Calculated properties

Compound; Symmetry; Method; Result; measured
GaInBi2; P3m1; PET-MAD-S 1.6 (machine-learned potential); "elastic constant C44 14.26 GPa; Poisson's ratio (Hill average) 0.294; longitudinal speed of sound in a polycrystal 2.932 km/s; transverse speed of sound in a polycrystal 1.585 km/s; elastic Debye temperature 160.6 K"; -
CuAlO2; I-42d; rigid-ion Morse (force field); elastic constant C44 92.20 GPa; -
CoTiAl2; R3m; PET-OMat-S (machine-learned potential); "elastic constant C44 23.33 GPa; Poisson's ratio (Hill average) 0.418; longitudinal speed of sound in a polycrystal 5.317 km/s; transverse speed of sound in a polycrystal 1.994 km/s; elastic Debye temperature 275.2 K"; -
wurtzite InN; -; PBE+D3(BJ); "elastic constant C44 45.94 GPa; Poisson's ratio (Hill average) 0.321; Vickers hardness (empirical estimate) 7.877 GPa; longitudinal speed of sound in a polycrystal 5.394 km/s; transverse speed of sound in a polycrystal 2.772 km/s; elastic Debye temperature 368.7 K"; "Vickers hardness = 11.2 GPa, Debye temperature = 660 K (calorimetric, fit over narrow temperature range, heat capacity Debye fit); InN (P63mc): C44 = 55 GPa (film, grazing-incidence inelastic x-ray scattering)"
Y2MnIrPb2; P-4m2; PET-OMat-S (machine-learned potential); elastic constant C44 18.56 GPa; -
ScAlGa2O6; R3; MACE-MPA-0 (machine-learned potential); "elastic constant C44 77.87 GPa; Poisson's ratio (Hill average) 0.306; longitudinal speed of sound in a polycrystal 7.781 km/s; transverse speed of sound in a polycrystal 4.112 km/s; elastic Debye temperature 632.2 K"; -
ScInO3; R3c; MACE-MPA-0+D3(BJ) (machine-learned potential); "elastic constant C44 74.11 GPa; Poisson's ratio (Hill average) 0.311; longitudinal speed of sound in a polycrystal 6.929 km/s; transverse speed of sound in a polycrystal 3.628 km/s; elastic Debye temperature 522.1 K"; -
NaBiO3; R3c; MACE-MPA-0+D3(BJ) (machine-learned potential); "elastic constant C44 50.87 GPa; Poisson's ratio (Hill average) 0.300; longitudinal speed of sound in a polycrystal 4.815 km/s; transverse speed of sound in a polycrystal 2.572 km/s; elastic Debye temperature 359.9 K"; -